DFT results

| formula | symmetry | system | theory | remark | result | expt. |
|---|---|---|---|---|---|---|
| rubidium hexafluorozirconate (Rb2ZrF6) | P-3m1, #164 | (01-11) slab, terminated by 2 F, with F beneath, from the bulk band edges | DFT (r2SCAN) | - | VBM depth below vacuum 9.33 eV | - |
| hexagonal Mn3Ge | P6_3/mmc, #194 | dilute Sc dopant | DFT (r2SCAN) | it replaces Mn; with a chemical potential of -0.05 eV for the replaced atom | dissolution energy from the elemental solute -0.16 eV | - |
| C4H8CuN4O8 | C2/c | (110) surface, ending in O over H, from the bulk band edges | r2SCAN+rVV10 | - | VBM depth below vacuum 6.78 eV | - |
| GaAlSb2 | P-4m2 | Si on Ga's site, in the growth that favours it most | r2SCAN+rVV10 with HSE06 band edges | - | formation energy for EF in the middle of the band gap 0.76 eV | - |
| Sc6WO12 | R-3, #148 | (11-20) slab, Sc-terminated, with O, O, Sc and O beneath, from the bulk band edges | hybrid DFT (HSE06) | - | VBM depth below vacuum 5.95 eV | - |
| D023 MnPd3 | I4/mmm | dilute Co solute | DFT (r2SCAN) | it replaces Pd | dissolution enthalpy under solute-saturated conditions 0.17 eV; solute misfit volume -3.0 Å³ per solute atom; magnetic moment of the solute atom 2.3 μB | - |
| monoclinic HfO2 | P21/c | interstitial H next to interstitial N | hybrid DFT (HSE06) | H_i–N_i can rearrange into a lower defect | (+4/+3) level relative to the valence band maximum 0.73 eV; (+4/+3) level's depth below the conduction band minimum 4.95 eV; (+3/+2) level relative to the valence band maximum 1.79 eV; (+3/+2) level's depth below the conduction band minimum 3.90 eV; (+2/0) level relative to the valence band maximum 2.07 eV; (+2/0) level's depth below the conduction band minimum 3.61 eV | - |
| Y2ZnSe4 spinel | - | substitutional Mg impurity at the Y site (Mg_Y), in the growth that favours it most | r2SCAN+rVV10 with HSE06 band edges | further charges may be stable | formation energy for EF in the middle of the band gap 0.84 eV | - |
| Ba8Bi4OF2 | I4/mmm, #139 | (101) slab, Ba-terminated, with Bi, Ba and F beneath, from the bulk band edges | r2SCAN+rVV10 | - | conduction band minimum below the vacuum level 2.04 eV | - |
| rutile-type ruthenium oxide | - | dilute substitutional C impurity at the O site (C_O) | DFT (r2SCAN) | with a chemical potential of -1.79 eV for the replaced atom | dissolution energy from the elemental solute 2.42 eV | - |
| yttrium(III) oxide (Y2O3) | - | As_i diffusion, bixbyite, q=+3 | hybrid DFT (HSE06) | this method missed its lab check | migration energy barrier for 3D percolation 2.08 eV | - |
| BiF3 | P-3c1 | - | DFT (r2SCAN) | - | V/N 12.8 Å³ per atom | BiF3 (Fm-3m): volume 12.10 Å³/atom (295 K, diffraction) |